Calculated properties

| Compound | Space group | Case | Theory | Result | experiment |
|---|---|---|---|---|---|
| orthorhombic WTa2TiP4 | Pmm2, orthorhombic | (110) facet | DFT (r2SCAN) | surface energy γ 2.3 J m⁻² | - |
| orthorhombic LuSI | Pmmn, orthorhombic | P incorporated on the S sublattice | the study of a defect (r2SCAN+rVV10, against HSE06's band edges) | energy of formation of the defect with the Fermi energy at the gap centre, in the growth limit that favours it 1.35 eV | - |
| BiCu2SbSe2S2 | Pmn21 | - | hybrid DFT (HSE06) | computed band gap 1.2 eV | - |
| rhombohedral Be17W2 | R-3m, rhombohedral | - | r2SCAN+rVV10 | theoretical density 5.39 g cm⁻³; formation energy with respect to competing phases 27 meV atom⁻¹; crystal binding energy relative to isolated atoms 4.46 eV atom⁻¹; total DOS at the Fermi energy 0.27 per eV per atom | - |
| monoclinic NbAlO3 | Cm, monoclinic | (011) facet | DFT (r2SCAN) | surface energy γ 1.8 J m⁻² | - |
| tetragonal CoFe2 | I4/mmm, tetragonal | (102) facet | DFT (r2SCAN) | surface energy γ 2.8 J m⁻² | - |
| monoclinic Al2Zn4SbAsSe4 | C2, monoclinic | - | DFT (r2SCAN) | average volume per atom 24 Å^3/atom | - |
| BaHfS3 | Pnma | - | hybrid DFT (HSE06) | computed band gap 2.1 eV | - |
| tetragonal YBa2LiH4O2 | I4/mmm, tetragonal | - | hybrid DFT (HSE06) | computed band gap 2.5 eV | - |
| GaOF | P41212 | no spin | r2SCAN+rVV10 | average volume per atom 11 Å^3/atom | - |
| monoclinic Sn8PtZn15O32 | C2/m, monoclinic | - | r2SCANh | average volume per atom 12 Å^3/atom | - |
| trigonal Pb2Ti6O | P-3m1, trigonal | - | DFT (r2SCAN) | theoretical density 7.97 g cm⁻³; formation energy with respect to competing phases -4 meV atom⁻¹; crystal binding energy relative to isolated atoms 4.83 eV atom⁻¹; total DOS at the Fermi energy 0.77 per eV per atom | - |
| monoclinic ZnB2O4 | C2/c, monoclinic | - | DFT (r2SCAN) | bulk modulus K 136 GPa | - |
| trigonal Ac3O4 | P-3m1, trigonal | - | DFT (PBEsol) | magnetization M 0.0 Bohr magnetons per atom | - |
| rhombohedral In7Ni9Cs2Sb4 | R-3m, rhombohedral | - | r2SCAN+rVV10 | formation enthalpy -0.3 eV atom⁻¹ | - |
| hexagonal ZrCl3 | P6_3/mcm, hexagonal | - | r2SCAN+D3 | average volume per atom 26 Å^3/atom | ZrCl3 (C2/m): volume = 40.84 Å³/atom (diffraction) |